Simulation summary

AgSe2Y in P2/m
functional: MACE-MPA-0 (machine-learned potential)
remark: without LO-TO splitting
maximum zone-center phonon frequency (no LO-TO splitting): 195 cm⁻¹

Ca3OSi in Imma
functional: r2SCAN
a: 6.651 angstrom
cell parameter along the b axis: 9.409 angstrom
c-axis lattice parameter: 6.676 angstrom
theoretical density: 2.613 g/cc
mean nearest-neighbour (NN) spacing: 2.509 angstrom
average bond length from Ca to its 2 closest atoms: 2.364 angstrom
experiment: a = 6.67, b = 9.43, c = 6.67 Å (powder X-ray diffraction, on the paper's own axes)

CaMg5As4 in P-3m1, -1.5% biaxial strain in the (10-10) plane
functional: HSE12
average volume per atom: 21.8 Å3/atom

BiF6HgLi in P3
functional: SevenNet-l3i5 (machine-learned potential)
lowest optical phonon frequency at Γ (imaginary shown as negative): 44.08 cm⁻¹

Al4Ti in I4/m
functional: MACE-MPA-0 (machine-learned potential)
formation energy from the elements: -0.26 eV/atom

AlLi8 in I4/mmm, using the Ag8Al cell parameters
functional: SevenNet-l3i5 (machine-learned potential)
remark: without LO-TO splitting
maximum zone-center phonon frequency (no LO-TO splitting): 353 cm⁻¹

OSc6 in P-31m
functional: AM05
formation energy from the elements: -0.88 eV/atom

BaNiF6 in R-3m, -1% uniaxial strain along [1-100]
functional: PBEsol
lowest optical phonon frequency at Γ (imaginary shown as negative): -38.01 cm⁻¹
⟨ε_∞⟩: 3.195
direction-averaged n(0): 1.787

C3Ge2PbSi4 in Cm
functional: PET-OMAD-S (machine-learned potential)
formation energy from the elements: 0.34 eV/atom

ordered Ga0.5Al0.5BP2 in Amm2
functional: PBEsol
formation energy from the elements: -0.23 eV/atom

Pd3Zr in I4/mmm
functional: EAM (force field)
elastic stiffness c44: 50.77 GPa
Poisson's ratio from the Hill-averaged bulk and shear moduli: 0.428
longitudinal acoustic velocity (polycrystalline average): 4.397 km/s
shear sound speed (polycrystalline): 1.556 km/s
Θ_D (elastic): 204.2 K

Ti6LiZn2Sn3 in C2/m
functional: r2SCAN
compression modulus: 107 GPa

zirconium monogermanide in Fm-3m
functional: LDA
average volume per atom: 19.3 Å3/atom

LiS2Y in I4_1/amd
functional: r2SCAN+D3(BJ)-ATM
formation energy from the elements: -2.21 eV/atom

CoAl in P6/mmm
functional: MACE-MPA-0 (machine-learned potential)
average volume per atom: 13.8 Å3/atom

BaGe2In4Si in P4/mmm
functional: r2SCAN
calculated VBM–CBM gap: 0.00 eV